Simulation summary

Formula; Symmetry; System; Functional; Remark; Result; expt.
trigonal C1 Ge5 Pb2; P3m1; -; MACE-MPA-0 (machine-learned potential); -; elastic constant C44 15.79 GPa; -
SnTi3Se8; P-4; -; r2SCAN; -; hole mass (harmonic mean over directions) 1.329 m_e; -
hexagonal Al2 O5 Zn2; P6₃/mmc; -; PBE; -; calculated band gap 1.99 eV; -
tetragonal O4 Ta1 Ti1; P4̄2₁m; -; AM05; -; "density of states within about 0.4 eV of the Fermi level 0.531 states/eV per atom; spin polarisation near the Fermi level 40.18 %; largest spin moment on one atom 0.598 μB"; -
trigonal Ge1 Sb3 Te7 Y1; P3m1; -; LDA; -; calculated smallest direct gap 0.406 eV; -
rhombohedral indium sulfide; R3̄m; (0001) plane strained biaxially by +0.75%; LDA; -; lowest optical phonon at the zone centre (negative if imaginary) -90.19 cm⁻¹; -
orthorhombic bismuth antimonate; Cmmm; (001) plane strained biaxially by +1.6%; rev-vdW-DF2; -; "hole mass (harmonic mean over directions) 0.730 m_e; energy relative to the unstrained cell 5.169 meV/atom; mean in-plane stress, positive in tension 3.771 GPa"; -
cubic O3 Ti1 Y1; Pm3̄m; -; r2SCAN; -; volume 11.5 Å³/atom; O3 Ti1 Y1 (Pnma): volume 11.55 Å³/atom (293 K, diffraction)
hexagonal Ag1 Al4; P6̄m2; -; PBEsol; -; "lattice constant a 2.886 Å; lattice constant c 22.69 Å; density 4.379 g/cm³; mean distance to the nearest neighbour 2.809 Å; shortest distance from Ag to its first shell of neighbours 2.778 Å; longest distance from Ag to its first shell of neighbours 2.886 Å"; -
MgCdS2; R3m; -2% biaxial strain in the (0001) plane; HSE06@PBE; -; calculated band gap 2.89 eV; -
trigonal C5 Ge1 Si6; P3m1; P = 1.5 GPa; GFN1-xTB (tight binding); -; calculated band gap 0.00 eV; -
Pb4Ti2Sb2O13; Imm2; +1.5% biaxial strain in the (100) plane; LDA; doubtful; hole mass (harmonic mean over directions) 0.997 m_e; -
cubic Ge1 Pb2; Fm3̄m; -; r2SCAN; -; formation energy 0.16 eV/atom; -
trigonal ordered Ga₀.₇₅Al₀.₂₅N; P3m1; -; r2SCAN+rVV10; -; mean electron effective mass 0.22 m_e; -
monoclinic Ga2 Li1 Mg1; P2/m; -; r2SCAN; -; formation energy -0.24 eV/atom; -
rhombohedral Ga1 In1 O3; R32; (101̄0) plane strained biaxially by -1.5%; PBEsol+D3(BJ); -; calculated band gap 1.30 eV; unstrained Ga1 In1 O3 (β-Ga2O3 type, C2/m): band gap 3.3 eV (approximate)